First-principles data

1. alpha-V2O5 (Pmmn): DFT (LDA) (remark: doubtful: it relaxed to a cell whose proportions differ from the given one's by over 8%) calculated smallest direct gap 1.836 eV [expt.: smallest direct gap 2.3 eV (powder, diffuse reflectance)]
2. GaAl3N3P(11-20) (P3m1), 4.9 Å film: DFT-PBE calculated smallest direct gap 1.674 eV
3. beta-Y2Si2O7(110), 10.8 Å film: HSE06@PBE calculated smallest direct gap 5.861 eV
4. BiSbSe2Te (R3m): r²SCAN+rVV10 calculated smallest direct gap 0.764 eV [expt.: BiSbSe2Te (alloy, R-3m): band gap 0.26 eV (5 K, onset of infrared transmittance)]
5. MgSn3O4 (Cm): PBE+D3 calculated smallest direct gap 1.348 eV
6. rock-salt PbTe (Fm-3m): RPBE calculated smallest direct gap 0.888 eV [expt.: smallest direct gap 0.32 eV (rocksalt, 300 K, direct)]
7. alpha-CaH2(010), 7.1 Å film: SCAN calculated smallest direct gap 3.853 eV
8. BN (Fmm2), isolated sheet, 2 layers: DFT (LDA) calculated smallest direct gap 4.213 eV [expt.: BN (hexagonal (layered), P63/mmc): smallest direct gap 6.42 eV (film, 300 K, photocurrent excitation spectroscopy)]